Calculated properties

* β-N4Si3: PBE+D3(BJ) (remark: doubtful: it includes the strain energy of another functional's geometry) formation enthalpy -1.21 eV atom⁻¹ [expt.: formation enthalpy -828 kJ/mol (powder, 298.15 K, fluorine combustion calorimetry)]
* NiSi4Ti [Amm2]: LDA (remark: doubtful: it includes the strain energy of another functional's geometry) formation enthalpy -0.30 eV atom⁻¹
* BIn2N3 [Cmc21]: HSE06@PBE computed bandgap 2.02 eV
* Al2Ga3Sb5 [R3m], [1-100] axis strained uniaxially by +1.5%: PBEsol average volume per atom 29.1 Å3/atom
* Mo2SSe2Te [P3m1], P3m1 order with 23% unlike pairs: PBE+D3(BJ) E − E(P3m1 order, 31% unlike pairs) -6.961 meV per atom
* O6Pb2TiZr [Fm-3m]: LDA average volume per atom 12.7 Å3/atom
* rhombohedral BaTiO3 [R3m], -1.6% uniaxial strain along [0001]: GW (G₀W₀@LDA) computed E_g^dir 4.106 eV [expt.: unstrained BaTiO3 (tetragonal, P4mm): smallest direct gap 3.13 eV (single crystal, 298 K, from k^2 extrapolation, optical absorption edge)]
* Ag2Cu2Al [R3m], +0.8% biaxial strain in the (0001) plane: PBEsol unit-cell parameter a 2.802 Å, lattice constant c 32.05 Å, D_calc 8.453 g/cm3, nearest-neighbor distance averaged over all atoms 2.603 Å, minimum distance from Cu to its nearest neighbors 2.506 Å, longest Cu bond length in the first coordination shell 2.802 Å